DFT results

DFT-PBEsol gives SnHg₃S₄ (P4̄3m) a lowest optical phonon at the zone centre (negative if imaginary) of 19.19 cm⁻¹ and a birefringence (extraordinary less ordinary index) of 0.000.
DFT-HSE06 predicts that HfSbBi (P4/nmm) has a volume of 26 Å³/atom.
HISS+SOC predicts that BaSrSn₂Te₄ (P2/m) has a theoretical smallest direct gap of 1.658 eV.
DFT-PBEsol predicts that Ag₈SeF₆ (R3̄) has a theoretical band gap of 0.0 eV.
DFT-PBEsol predicts that Sr3Mn2O8 (R-3m) has a magnetic moment of 0.3 μB/atom.
DFT-HSE06 predicts that AgHgAsO4 (I-4) (remark: doubtful: two programs disagree under PBEsol) has a formation energy of -0.8 eV/atom.
DFT-HSE06 gives IrGe (P2₁3) a density of states within about 0.2 eV of the Fermi level of 0.113 states/eV per atom.
DFT-r2SCAN gives LaYPtRh (Amm2) a formation energy of -1.1 eV/atom.
DFT-PBEsol predicts that Hf₂NbRh₆Zn₃ (Immm) (-2.25% uniaxial deformation along [010]) has a volume of 15 Å³/atom.
DFT-PBEsol predicts that InGa4P2As3 (R3m) (at 2 GPa) has a volume of 22 Å³/atom.
DFT-HSE06 predicts that CaLaPdZn₂ (Imm2) (ε_biax = -1.2% in the (100) plane) has a lowest optical phonon at the zone centre (negative if imaginary) of 71.26 cm⁻¹.
PET-OMat-S (machine-learned potential) gives ZnIn2SnSb4 (I-42m) (remark: without LO-TO splitting) a highest zone-center phonon of 175 cm-1.
DFT-r2SCAN predicts that Mg₂CdZn₂Te₅ (R3m) (remark: without LO-TO splitting) has a highest zone-center phonon of 286 cm-1.
DFT-r2SCAN gives Nb₄VRu (P4/mmm) a resistivity times mean free path, ρλ (along c) of 13.05 10⁻¹⁶ Ω m².
DFT-PBEsol predicts that NaSrAlH6 (F-43m) (+3% shear strain between [001] and [110]) has a lowest optical phonon at the zone centre (negative if imaginary) of 116.8 cm⁻¹, a mean electronic relative permittivity of 4.137 and a long-wavelength refractive index (mean over directions) of 2.034.
DFT (LDA) predicts that Rb₂ZrClI₃Br₂ (Cm) has a formation energy of -1.8 eV/atom.
PBEsol+D3(BJ) predicts that Li₂InAlS₂Se₂ (C2) has a theoretical smallest direct gap of 2.462 eV.
HSEsol gives Al₃B₂As₅ (Imm2) a theoretical smallest direct gap of 1.403 eV and a hole mass (harmonic mean over directions) of 0.238 m_e.
DFT-HSE06 predicts that Li₇TaO₆ (R3) (ε_biax = -2.25% in the (112̄0) plane, all other strains zero) has a theoretical smallest direct gap of 6.428 eV.
Experimentally, unstrained KNbO3 (R3m) has a highest zone-centre phonon of 600 cm⁻¹ (A1(TO) frequency). DFT-r2SCAN predicts that rhombohedral perovskite KNbO₃ (ε_biax = -1% in the (0001) plane) (remark: without LO-TO splitting) has a highest zone-center phonon of 600 cm-1.
mBEEF gives PbSi₄C₅ (I4̄m2) a volume of 12 Å³/atom.
Experimentally, MoF5 (C2/m) has a formation enthalpy of -1385 kJ/mol. rVV10 predicts that MoF₅ (C2/c) has a formation energy of -2.5 eV/atom.
BLYP+D3(BJ)+SOC predicts that SbAsBi₆ (R3m) has a bulk modulus of 36 GPa.
DFT-HSE06 gives Cs₂KZrOCl₅ (I4mm) a formation energy of -2.3 eV/atom.
AM05 predicts that ZnCd₄SeTe₄ (Imm2) has a volume of 32 Å³/atom.
DFT-PBEsol predicts that CdTlP₃O₆ (R3) has an elastic constant C33 of 96.02 GPa, an elastic constant C44 of 16.85 GPa, a Poisson's ratio (Hill average) of 0.317, a longitudinal speed of sound in a polycrystal of 3.688 km/s, a transverse speed of sound in a polycrystal of 1.910 km/s and an elastic Debye temperature of 247.8 K.
DFT (LDA) predicts that InAl₃Sb₂As₂ (Cm) has a volume of 27 Å³/atom.
DFT-r2SCAN predicts that Cd₂SiTe₄ (I4̄2m) has a volume of 35 Å³/atom.
DFT-r2SCAN predicts that W₄VN₅ (P6̄m2) has a formation energy of -0.4 eV/atom.
DFT-PBEsol predicts that Cu₂CdGeS₂Se₂ (Fmm2) (ε_biax = -3.6% in the (001) plane, all other strains zero) has a theoretical band gap of 0.3 eV.
DFT-r2SCAN predicts that Cs₂Li₂Cd₂Te₃Se (C2) has a static dielectric constant of 10.
PBEsol+SOC predicts that CaPr₂S₃ (P3̄m1) has a magnetic moment of 0.8 μB/atom.